DFT results

Calculations on Al4N3P in P-6m2 with PBE+D3(BJ) yield a theoretical bandgap of 0.29 eV.
Calculations on CdSiO3 in C2/m (-4.5% biaxial strain in the (100) plane, other dimensions held) with PBEsol yield a theoretical bandgap of 2.24 eV. When unstrained CdSiO3 (P21/c) is measured, the band gap is 5.1 eV (powder, 10 K, synchrotron UV-VUV luminescence excitation edge).
Calculations on CoTi2Si in F-43m (+2% isotropic strain within the (001) plane) with LDA (VWN) yield a theoretical bandgap of 0.00 eV.
With PBEsol, we obtain for VTiZr2Si4 in Pmm2 (at 6 GPa) a theoretical bandgap of 0.00 eV.
With PBEsol, we obtain for Co17Th2 in R-3m (uniaxially strained by +1.5% along [11-20]) a theoretical bandgap of 0.00 eV.
Calculations on ordered W0.375Mo0.625N in P-6m2 (at 10 GPa) with TPSS yield a theoretical bandgap of 0.00 eV.
With rev-vdW-DF2, we obtain for romarchite (stannous oxide) (-1.2% isotropic strain within the (001) plane) (remark: doubtful: so small a gap may close between the k-points) a theoretical bandgap of 0.04 eV. In experiments on unstrained SnO (P4/nmm), the band gap is 0.7 eV.
Calculations on Sn4PbSe5 in I4/mmm (under uniaxial strain of +2.25% in the [100] direction, other dimensions fixed) with PBE yield a theoretical bandgap of 0.00 eV.